Computed values

rock-salt ZnO by GW (G0W0 from PBE) → theoretical VBM–CBM gap 2.19 eV [measured: ZnO (phase not stated): band gap = 3.2 eV (probably optical gap)]
cubic InVO2 (Fd-3m, #227) by DFT (r2SCAN) → total magnetic moment per atom 0.50 μB per atom
cubic BaFeO3 (Pm-3m, #221), strained +1.5% in shear between [001] and [110] by DFT (LDA) → total magnetic moment per atom 0.69 μB per atom [measured: unstrained BaFeO3 (cubic perovskite, Pm-3m): saturation moment per atom = 0.7 μB (powder, in a saturating field, magnetisation)]
perovskite NaMgF3 (Pnma, #62), (001)-plane biaxial strain: +2.25%, cell clamped out of plane by PET-OMat-S+D3(BJ) (machine-learned potential) → strain energy per atom 6.130 meV per atom, average in-plane stress (tensile positive) 3.644 GPa
tetragonal LaYV2O6 (P4/mmm, #123) by PET-OMat-S (machine-learned potential) (remark: without LO-TO splitting) → highest optical phonon frequency at Γ 736 cm⁻¹
SnPbSTe (R3m) by mBJ → hole effective mass (harmonic mean over directions) 0.535 m₀
Ga4P3N (Cm), -1.2% biaxial strain in the (010) plane by DFT (PBE) → lattice parameter along the a axis 13.66 Å, lattice parameter b 3.761 Å, c 6.364 Å, density ρ 4.426 g/cm^3, average nearest-neighbor distance ⟨dNN⟩ 2.177 Å, d_min(Ga–first shell) 2.024 Å
L10 CoPt by CHGNet 0.3.0 (machine-learned potential) (remark: without LO-TO splitting) → highest optical phonon frequency at Γ 146 cm⁻¹